{"compound": "Sc3HfSn2N2", "space_group": "P3m1", "method": "MS2", "volume per atom [Å³ per atom]": 16.7}
{"compound": "CsLu2F7", "space_group": "Cmmm, orthorhombic", "method": "SevenNet-0 (machine-learned potential)", "volume per atom [Å³ per atom]": 17.0}
{"compound": "chromium diarsenide (CrAs2)", "space_group": "Pnnm, orthorhombic", "method": "SevenNet-0 (machine-learned potential)", "remark": "not the ground state; doubtful: it relaxed to a cell whose proportions differ from the given one's by over 8%", "frequency of the lowest Γ-point optical mode (negative values denote imaginary frequencies) [cm-1]": 55.08}
{"compound": "zirconium monosulfide (ZrS)", "space_group": "P4/nmm, tetragonal", "system": "under biaxial strain of -0.8% in the (110) plane", "method": "optB88-vdW", "density of states within about 0.2 eV of the Fermi energy [states/eV per atom]": 0.695, "strain energy E_s [meV/atom]": 2.338, "average of the two in-plane principal stresses (tension taken as positive) [GPa]": -2.579}
{"compound": "SrRhO6I", "space_group": "P312, trigonal", "method": "PBEsol", "conduction-band effective mass [m0]": 1.13}
{"compound": "rock-salt ZnTe", "space_group": "Fm-3m", "experiment": "ZnTe (F-43m): volume = 28.22 Å³/atom (diffraction)", "method": "PBEsol", "volume per atom [Å³ per atom]": 22.6}
{"compound": "Co2PtNi", "space_group": "I4/mmm", "system": "-3% biaxial strain in the (100) plane, other dimensions held", "method": "PET-OMat-S (machine-learned potential)", "frequency of the lowest Γ-point optical mode (negative values denote imaginary frequencies) [cm-1]": 182.3}
{"compound": "GaAlSSe2", "space_group": "Cc, monoclinic", "system": "under biaxial strain of -4.5% in the (001) plane", "method": "PBEsol", "calculated electronic band gap [eV]": 1.94}
{"compound": "WIrGe", "space_group": "F-43m, cubic", "method": "PET-MAD-S 1.6 (machine-learned potential)", "bulk modulus K [GPa]": 208}
{"compound": "SrScAgSe3", "space_group": "Cmcm", "method": "r2SCAN", "volume per atom [Å³ per atom]": 24.1}
{"compound": "TiWMo2Si8", "space_group": "P4/mmm, tetragonal", "method": "PBEsol", "calculated electronic band gap [eV]": 0.00}
{"compound": "InGaTe3", "space_group": "P21/m, monoclinic", "method": "r2SCAN+D3(BJ)", "frequency of the lowest Γ-point optical mode (negative values denote imaginary frequencies) [cm-1]": 18.53}